Simulation summary

PET-OMAD-S+D3(BJ) (machine-learned potential) run on In2Ga2SSe3 [R3m], +1.6% biaxial strain in the (0001) plane, other dimensions held finished: E(ε) − E(0) = 4.229 meV/atom, mean in-plane stress σ_∥ (positive = tensile) = 1.658 GPa
PBE+D3(BJ) run on Hf₂S₃Se [#156] (remark: doubtful) finished: c = 11.69 Å
DFT-PBEsol run on cubic perovskite PbSnO₃ [#221], started as Pmmm finished: total-energy difference E − E_Pm3̄m = -0.01 meV/atom
DFT-HSE06 run on Li₅SbO₅ [#12] finished: calculated VBM–CBM gap = 4.76 eV
DFT-r2SCAN run on Cu3Se2 [P-421m], -1% biaxial strain in the (001) plane finished: cell volume per atom = 17.2 Å³/atom; vs experiment: unstrained Cu3Se2 (P-421m): volume 17.54 Å³/atom (diffraction)
DFT (LDA) run on TiMoCN [#160] finished: cell volume per atom = 9.7 Å³/atom
PET-OMat-S (machine-learned potential) run on Cu₂ZnSnS₄ [#121], +2.25% biaxial strain in the (110) plane finished: E(ε) − E(0) = 7.982 meV/atom, mean in-plane stress σ_∥ (positive = tensile) = 2.741 GPa
DFT-PBE run on Ba3HfTi2O9 [P4mm] finished: cell volume per atom = 13.7 Å³/atom
r2SCAN+D3(BJ) run on trigonal Se [P3221], -0.5% biaxial strain in the (0001) plane finished: calculated VBM–CBM gap = 1.07 eV; vs experiment: unstrained Se (P3121): band gap 1.8 eV (0 K)
DFT-PBE run on rock-salt ScS [#225], +4.5% biaxial strain in the (111) plane (remark: without LO-TO splitting) finished: highest-frequency Γ mode without LO–TO splitting = 278 cm-1
DFT-PBE run on ZnLaYO₄ [#107] finished: formation enthalpy = -2.70 eV atom⁻¹
DFT-PBE run on Ga2Al4AsPSb4 [P3m1], -2.4% biaxial strain in the (0001) plane finished: unit-cell parameter a = 4.156 Å, c = 21.14 Å, calculated density = 4.412 g/cm3, average nearest-neighbor distance ⟨d_NN⟩ = 2.535 Å, d_min(As–first shell) = 2.489 Å, largest As–ligand distance in the first coordination shell = 2.520 Å
DFT-PBEsol run on AuCu3-type LaBi₃ finished: cell volume per atom = 30.1 Å³/atom
DFT-r2SCAN run on double perovskite Sr₂CrMoO₆ [#225] finished: magnetic moment = 0.20 μB/atom
mBJ run on HfTiZr₂O₈ [#121] finished: calculated VBM–CBM gap = 4.45 eV
DFT-PBE run on Ge₂Sb₂S₅, two-dimensional (2D) nanosheet, on the lattice of Ge2Al2S5 finished: density of states N(E) averaged over approximately E_F ± 0.2 eV = 0.082 states/eV per atom
DFT-PBE run on Co₃NiSi₈ [#166], -0.5% uniaxial strain along [11-20] finished: cell volume per atom = 12.9 Å³/atom
DFT-PBE run on lithium formate monohydrate (LiCH₃O₃), at 4 GPa finished: calculated VBM–CBM gap = 5.12 eV
WC run on HgZnAl₆ [#123], -1.2% biaxial strain in the (110) plane finished: density of states N(E) averaged over approximately E_F ± 0.2 eV = 0.358 states/eV per atom
DFT-PBEsol run on W4MoN5 [P-6m2] finished: cell volume per atom = 10.1 Å³/atom
MACE-MPA-0+D3(BJ) (machine-learned potential) run on wurtzite GaSb [#186], -1% uniaxial strain along [0001] finished: cell volume per atom = 28.5 Å³/atom
r2SCAN+D4 run on Bi2Sb2Se3Te3 [Cm] (remark: doubtful: it includes the strain energy of another functional's geometry) finished: formation enthalpy = -0.24 eV atom⁻¹
PET-MAD-S 1.6 (machine-learned potential) run on AlGa2SbAs2 [P3m1] finished: B_0 = 60 GPa
WC run on In₂Al₂NAs₃ [#6], +2.4% uniaxial strain along [100], other dimensions held finished: calculated VBM–CBM gap = 0.00 eV